Computed values

compound	symmetry	expt.	functional	remark	volume per atom [Å^3/atom]
tetragonal TbTi2Ga4	I4/mmm, tetragonal	-	r2SCAN	doubtful	17.7
orthorhombic ordered HfTi2Si0.5Ge0.5O8	Immm, orthorhombic	-	PBEsol	-	10.4
zincblende MgS	-	MgS (Fm-3m): volume 17.61 Å³/atom (diffraction)	rVV10	-	23.0
CsLiCdSe2	I-4m2	-	r2SCAN	-	28.8
monoclinic ThTlTe2Br	P2_1/m, monoclinic	-	MACE-MPA-0 (machine-learned potential)	-	42.0
trigonal Tl2LiMnH6	P-3m1, trigonal	-	rev-vdW-DF2	-	12.5
tetragonal ordered Sr0.25Ca0.75ZrO3	P-42m, tetragonal	-	HSE06	-	13.3
tetragonal LaPd4AlIn	I-4m2, tetragonal	-	PET-OMat-S (machine-learned potential)	-	18.7
orthorhombic BaSrNiPtPb6	Amm2, orthorhombic	-	r2SCAN	-	28.7
orthorhombic LiMgLa2Rh2Si4	C222, orthorhombic	-	HSE06	-	18.2
orthorhombic Fe3Ni2	Pmna, orthorhombic	-	r2SCAN	-	11.4
tetragonal La2Sc2Sb2P	I4/mmm, tetragonal	-	PET-OMat-S (machine-learned potential)	-	27.9